Task: estimate the DFT-r2SCAN result for NiPtAl2 (space group P4/mmm) (+1.6% uniaxial strain along [001], other dimensions held).
Answer: mean nearest-neighbor separation 2.602 Å, shortest Pt nearest-neighbour distance 2.602 Å and longest Pt–neighbour distance in the first coordination sphere 3.258 Å

Q: What does DFT-PBEsol give for TiTa2 (space group I4/mmm)?
A: The volume is 17.2 A^3/atom.

Task: estimate the HSE06+D3(BJ) result for Pt5S3Se5Te2 (space group P3m1) (-1% biaxial strain in the (0001) plane) (remark: doubtful: it relaxed to a cell whose proportions differ from the given one's by over 8%).
Answer: calculated Eg 0.00 eV

Q: What does OFR2 give for Pt6SnPb5 (space group R32)?
A: The density of states N(E) averaged over approximately EF ± 0.4 eV is 0.442 states/eV per atom.

Task: estimate the r2SCAN+D4 result for BaCa2I4Br2 (space group C2) (remark: doubtful).
Answer: conduction-band effective mass 0.77 mₑ

Q: What does PET-MAD-S 1.6+D3(BJ) (machine-learned potential) give for La4TeSe3At4 (space group Cm)?
A: The B0 is 17 GPa.

Q: What does PBE0-1/3+SOC give for K2PtS2 (space group Cmc21)?
A: The calculated smallest direct gap is 4.271 eV.

When GaN (P63mc) is measured, the shear modulus is 118 GPa, the Young's modulus is 290 GPa, the C11 is 390 GPa (single crystal, 300 K), the C12 is 145 GPa (298 K) and the C13 is 106 GPa (single crystal, 300 K).
Q: What does DFT-r2SCAN give for wurtzite GaN (space group P63mc)?
A: The modulus of rigidity (Hill average) is 112.3 GPa, the Young's modulus (Voigt–Reuss–Hill average) is 282.4 GPa, the elastic constant C11 is 355.2 GPa, the elastic constant C12 is 133.3 GPa and the elastic constant C13 is 92.13 GPa.

Task: estimate the DFT-HSE06 result for TiMo2 (space group Fd-3m).
Answer: density of states N(E) averaged over approximately EF ± 0.4 eV 0.433 states/eV per atom, modulus of rigidity (Hill average) 80.67 GPa, Young's modulus (Voigt–Reuss–Hill average) 215.5 GPa, elastic constant C11 305.9 GPa, elastic constant C12 175.1 GPa and elastic constant C44 92.83 GPa

Q: What does HISS give for AgHg2InSe2S2 (space group Cm)?
A: The calculated Eg is 0.75 eV.

Task: estimate the r2SCAN+D3(BJ) result for Zr2Sn2PtS10 (space group P-3m1).
Answer: heat of formation -1.09 eV/atom

Experimentally, LiAlGe (F-43m) has a volume of 17.81 Å³/atom (293 K, diffraction).
Q: What does DFT-r2SCAN give for half-Heusler LiAlGe?
A: The volume is 17.6 A^3/atom.

Task: estimate the SCAN result for WMoRh2 (space group P4/mmm).
Answer: density of states N(E) averaged over approximately EF ± 0.2 eV 0.427 states/eV per atom and average Fermi velocity 7.677 10⁵ m/s

Task: estimate the WC result for KZnP (space group P63/mmc).
Answer: heat of formation -0.46 eV/atom

Q: What does DFT (LDA) give for B4 magnesium selenide (-1% biaxial strain in the (0001) plane)?
A: The E_strained − E_unstrained is 1.476 meV/atom and the average in-plane stress (σxx + σyy)/2 (tensile > 0) is -0.938 GPa.

Q: What does DFT-PBEsol give for Ir3Co (space group Pm-3m)?
A: The lowest optical phonon frequency at Γ (imaginary shown as negative) is 116.9 1/cm, the λe-ph is 0.505 and the electronic mean free path at T = 300 K is 5.003 nm.